Simulation summary

We ran GGA-PBEsol on Sr3PbO4 (Amm2) (+1.5% biaxial strain in the (100) plane) and found that its mean atomic volume is 17.4 Å³/atom.
In the lab, unstrained Sn2Rh (I4/mcm) shows a volume of 19.37 Å³/atom (diffraction). When Sn2Rh (I4/mcm) ((001) in-plane biaxial strain of +2%) is calculated with AM05, the mean atomic volume is 19.8 Å³/atom.